Simulation summary

SbSc3O6 in R3 was studied in SevenNet-l3i5+D3(BJ) (machine-learned potential), where its volume equals 12.4 Å³/atom.

Al2SeS in P-6m2 was studied in PBE+D4, where its volume equals 22.8 Å³/atom.

Within rigid-ion Morse (force field), Mg3ZnO4 in Imm2 (-2% uniaxial strain along [100]) is found to have an energy relative to the unstrained cell of 0.775 meV/atom and a uniaxial stress, positive in tension of -1.151 GPa.

tantalum niobium nitride (TaNbN2) in Imm2 was studied in PBE, where its formation energy equals -1.23 eV/atom.

ZnGeCS in Pmm2 was studied in rev-vdW-DF2 (remark: doubtful), where its hole mass (harmonic mean over directions) equals 0.581 m_e.

BaK2S2 in P-3m1 (on the lattice of BaAg2S2) was studied in PET-OMAD-S+D3(BJ) (machine-learned potential), where its elastic constant C11 equals 107.0 GPa, its elastic constant C12 equals 118.2 GPa, its elastic constant C13 equals 112.2 GPa, its elastic constant C33 equals 102.0 GPa and its elastic constant C44 equals 24.84 GPa.

Within PBE+D3(BJ), Hg3S2Te in C2 (P1 order with 27% unlike pairs) is found to have an energy relative to the C2 order with 27% unlike pairs of 0.000 meV/atom.

B3Al2Sb5 in I-4m2 (+1% biaxial strain in the (001) plane, other dimensions held) was studied in PBE, where its energy relative to the unstrained cell equals 2.238 meV/atom and its mean in-plane stress, positive in tension equals 1.553 GPa.

Within LDA, bismuth vanadium selenide (BiVSe4) in P-6m2 is found to have a density of states within about 0.2 eV of the Fermi level of 0.700 states/eV per atom, a spin polarisation near the Fermi level of -24.94 % and a largest spin moment on one atom of 0.759 μB.

intermetallic RuW7 in Im-3m (-0.8% uniaxial strain along [111]) was studied in PBEsol, where its density of states within about 0.2 eV of the Fermi level equals 0.688 states/eV per atom, its energy relative to the unstrained cell equals 1.210 meV/atom and its uniaxial stress, positive in tension equals -3.262 GPa.

Within PBE, CdHgPCl in Pmm2 (+1.2% biaxial strain in the (010) plane) is found to have a longest distance from Hg to its first shell of neighbours of 2.440 Å and a strain normal to the (010) plane of -0.343 %.

Within PBE, fcc elemental tin is found to have an elastic constant C44 of 15.30 GPa.

Within MACE-MPA-0 (machine-learned potential), Al3NPAs in P3m1 is found to have a bulk modulus of 96 GPa.

Within PBE, intermetallic Mn3Co3Pt2 in P4mm (+1.2% uniaxial strain along [110]) (remark: not the ground state) is found to have a lattice constant a of 3.818 Å, a lattice constant c of 7.368 Å, a density of 11.31 g/cm³, a mean distance to the nearest neighbour of 2.575 Å, a shortest distance from Mn to its first shell of neighbours of 2.584 Å and a longest distance from Mn to its first shell of neighbours of 2.819 Å.

In2TeSe in R3m was studied in r²SCAN+rVV10, where its hole mass (harmonic mean over directions) equals 0.104 m_e.

Within r2SCAN, hafnium zirconium titanium nitride (Hf2ZrTi2N5) in Imm2 (+1.6% biaxial strain in the (100) plane, other dimensions held) is found to have a density of states within about 0.2 eV of the Fermi level of 0.401 states/eV per atom, an energy relative to the unstrained cell of 10.96 meV/atom and a mean in-plane stress, positive in tension of 10.01 GPa.

Within revPBE, MgSiNSb in P3m1 is found to have a volume of 20.9 Å³/atom.

Within PBE, α-trizinc diphosphide (+1.6% biaxial strain in the (001) plane) is found to have a volume of 19.2 Å³/atom. In the lab, unstrained Zn3P2 (P42/nmc) shows a volume of 18.59 Å³/atom (diffraction).

Within SevenNet-0 (machine-learned potential), Mg2SnSiO6 in R3 is found to have a lowest optical phonon at the zone centre (negative if imaginary) of 184.3 cm⁻¹.

Within PBEsol, gamma-lithium orthophosphate (-1% biaxial strain in the (001) plane) is found to have a volume of 9.7 Å³/atom. Experiment gives unstrained Li3PO4 (Pnma) a volume of 9.83 Å³/atom (diffraction).

iron cobalt fluoride (FeCoF4) in Cmmm (-1.6% uniaxial strain along [010]) was studied in vdW-DF-C09, where its lowest optical phonon at the zone centre (negative if imaginary) equals -40.94 cm⁻¹.

Within r2SCAN, B1 strontium monosulfide is found to have a hole mass (harmonic mean over directions) of 0.564 m_e.

Within PBEsol, intermetallic RuCu in P-6m2 is found to have a formation energy of 0.34 eV/atom.

chromium iron nickel phosphide (CrFeNi2P2) in P-62m was studied in PBE, where its volume equals 11.3 Å³/atom.

Within r2SCAN, Al5NP2As2 in R3m is found to have a density of 3.108 g/cm³, a mean distance to the nearest neighbour of 2.249 Å, a lattice constant a of 3.789 Å, a lattice constant c of 46.52 Å and a mean distance from the Al site to its first shell of neighbours of 2.315 Å.

Within r2SCAN, scandium aluminum phosphide (Sc5Al2P7) in C2/m is found to have a formation energy of -1.25 eV/atom.

lanthanum germanide (La5Ge3) in P6_3/mcm was studied in PBEsol, where its lattice constant a equals 8.918 Å, its lattice constant c equals 6.761 Å, its density equals 6.508 g/cm³ and its mean distance to the nearest neighbour equals 3.105 Å. Experiment gives it a = 8.96, c = 6.8 Å (hexagonal).

Within HSE06, TiGeO4 in Cmmm (on the lattice of SnGeO4) is found to have a calculated band gap of 2.48 eV.

In4Ga4P5As3 in Cm (-0.8% uniaxial strain along [010]) was studied in PBE, where its longest distance from As to its first shell of neighbours equals 2.633 Å and its mean transverse strain equals 0.191 %.

vanadium osmium antimonide (V4OsSb2) in I4/mcm was studied in PBE, where its formation energy equals -0.02 eV/atom.

intermetallic IrCo in R-3m (-0.8% biaxial strain in the (11-20) plane) was studied in PBE, where its net magnetic moment equals 0.00 μB/atom.

intermetallic MgLu2Ta in Fm-3m was studied in PBEsol, where its volume equals 22.2 Å³/atom.